DFT results

According to r2SCAN meta-GGA, Sr3Ca5Ni (P3m1) has an E_f of 0.00 eV/atom.
At the DFT (PBE) level, Mg5Be2B12 (P6/mmm) shows a B0 of 143 GPa.
According to r2SCAN meta-GGA, TiFeBe2Ge (I4/mmm) has a theoretical density of 5.41 g/cc, an energy above the lowest-energy combination of other phases of 117 meV/atom, a cohesion energy of 4.45 eV/atom and an electronic density of states at the Fermi level N(EF) of 0.31 per eV per atom.
At the HSE06 hybrid DFT level, N2IO6Br (P1) shows a computed bandgap of 3.09 eV.
At the HSE06 hybrid DFT level, FeSbO4 (P-421m) shows a computed bandgap of 3.31 eV.
At the DFT (PBE) level, CsWCl6 (C2/c) shows a maximum local magnetic moment of 0.58 μ_B, a magnetic polarization J of 0.04 T, an abs(P(EF)) of 100 % and a magnetic energy difference ΔE = E_other − EFM (lowest-energy other order) of 5 meV per magnetic atom.
At the r²SCAN+rVV10 level, Na2AgHgCl6 (P21/c) shows an E_f of -1.27 eV/atom.
At the r2SCAN meta-GGA level, KYMn2O6 (Pmc21) shows a theoretical density of 5.26 g/cc, an energy above the lowest-energy combination of other phases of 65 meV/atom and a cohesion energy of 5.31 eV/atom.
At the r2SCAN meta-GGA level, Mg2Au4ZnPb (P63/mmc) shows a B0 of 86 GPa.
According to DFT (PBE), EuTiO3 (Pm-3m) has a maximum local magnetic moment of 6.63 μ_B, a magnetic polarization J of 0.00 T, an abs(P(EF)) of 0.0 % and a magnetic energy difference ΔE = E_other − EFM (lowest-energy other order) of -5.2 meV per magnetic atom. In the lab, EuTiO3 (I4/mcm) shows a saturation moment per atom of 1.386 μB (powder, in a saturating field, 1.3 K, saturation magnetisation above 1.4 T).
At the r²SCAN+U+rVV10 level, KMnBr3 (Pnma) shows a mean atomic volume of 28.0 Å³/atom.
According to r2SCAN meta-GGA, AlPO4-34 (R-3) has an E_f of -2.84 eV/atom. In experiments on AlPO4 (phase not stated), the formation enthalpy is -1733.8 kJ/mol (single crystal, 298 K).